First-principles data

According to DFT (r2SCAN), WCoB in Pnma has a mean atomic volume of 10.1 Å³ per atom. As measured, WCoB (Pnma) has a volume of 10.20 Å³/atom (diffraction). At the DFT (r2SCAN) level, AuO in P2$_1$/c shows a ratio of bulk to shear moduli (K/G) of 3.20, a longitudinal speed of sound of 3.26 km/s, a shear wave velocity of 1.53 km/s, a v$_m$ of 1.73 km/s, a Debye temp. of 209 K and a minimum lattice thermal conductivity κ$_{min}$ of 0.59 W/mK. According to DFT (r2SCAN), Cs$_3$IO$_5$ in Cmcm has a m$_e$* of 0.66 mₑ. At the r2SCAN+rVV10 level, NaLaSeS in R3m shows an E$_f$ of -2.07 eV per atom. According to DFT (r2SCAN), Ni$_4$Be$_3$Si in R$\bar{3}$m has a real relative permittivity (n² − k²) at 633 nm of -5.1 and an imaginary part of the relative permittivity at 633 nm of 11. At the r2SCAN+U shifted to the HSE06 gap level, Co$_2$GeF$_8$ in P$\bar{1}$ shows a n$_∞$ of 1.52, a high-frequency relative permittivity of 2.31, a refractive index at a wavelength of 589 nm of 1.53, an optical anisotropy Δn in the long-wavelength limit of 0.014, a birefringence value (Δn) at λ = 589 nm of 0.014 and an Abbe number of 69. At the r2SCAN+rVV10 level, C2H6N3O4PS in Cc shows an electron effective mass m$_e$* at 25° to [101] of 2.0 mₑ and an electron effective mass m$_e$* at 4° to [10$\bar{1}$] of 7.3 mₑ. According to DFT (r2SCAN), Ca$_7$Rh$_{20}$B$_{14}$ in Fmmm (remark: metallic, and in good metals electrons carry most of the heat) has a ratio of bulk to shear moduli (K/G) of 1.89, a longitudinal speed of sound of 6.61 km/s, a shear wave velocity of 3.68 km/s, a v$_m$ of 4.10 km/s, a Debye temp. of 517 K and a minimum lattice thermal conductivity κ$_{min}$ of 1.4 W/mK. According to r2SCAN shifted to the HSE06 gap, Sr3Cu3(PO4)4 in P21/c has a direct optical absorption onset E$_{onset}$ at 1 μm⁻¹ of 3.95 eV, a computed absorption threshold measured from the band-gap energy of 0.15 eV, a direct optical absorption onset E$_{onset}$ at 10 μm⁻¹ of 4.38 eV, a direct absorption coefficient at 589 nm of 0.00 per μm and a η$_{max}$ of an ideal 0.5 μm thick solar cell (direct transitions only) of 0.0 %. At the DFT (r2SCAN) level, La$_2$NiZn$_3$Ge$_4$ in P$\bar{4}$m2 shows a number of electrons in occupied 5d states per La atom of 2.3, an occupied La 5d band centre relative to E$_F$ of -2.88 eV, a number of electrons in occupied 4f states per La atom of 0.2, an occupied La 4f band centre relative to E$_F$ of -1.72 eV, a number of electrons in occupied 3d states per Ni atom of 8.9 and an occupied Ni 3d band centre relative to E$_F$ of -1.59 eV. According to r2SCAN+U, CaLaMnNbO$_6$ in Pc has a maximum spin moment within an atomic sphere of 3.98 μ_B and an energy of the lowest competing magnetic order relative to the lowest altermagnetic order of -1.2 meV per magnetic atom. At the DFT (r2SCAN) level, Sc$_2$TiPt$_3$ in Immm shows an absorption cross section per unit volume of a small sphere in water from 400 to 700 nm of 16 μm²/μm³ and an absorption cross section per unit volume of a small sphere in water from 700 to 1350 nm of 5.0 μm²/μm³. At the DFT (r2SCAN) level, MnV$_3$S$_6$ in P6$_3$22 shows a volume scaling exponent of the magnetic moment of 1.68 and a bulk modulus (K) of 57.3 GPa. According to DFT (r2SCAN), barium gadolinium tantalate in C2/m has a V$_{zz}$(Ba) of -3.22 ×10²¹ V/m², a η of the EFG at Ba of 0.60, a magnitude of the Ba quadrupole coupling constant of 18.4 MHz, a highest zero-field quadrupole resonance frequency of the Ba nuclei of 9.71 MHz, a V$_{zz}$(Gd) of -1.89 ×10²¹ V/m² and a η of the EFG at Gd of 0.94. At the r2SCAN+rVV10 level, SrSn2Te3 in Immm shows a bulk modulus K of 42 GPa. At the DFT (r2SCAN) level, Ca$_{11}$Mn$_2$N$_{10}$ in Cm shows a ratio of bulk to shear moduli (K/G) of 2.02, a longitudinal speed of sound of 5.97 km/s, a shear wave velocity of 3.26 km/s, a v$_m$ of 3.64 km/s, a Debye temp. of 416 K and a minimum lattice thermal conductivity κ$_{min}$ of 1.0 W/mK.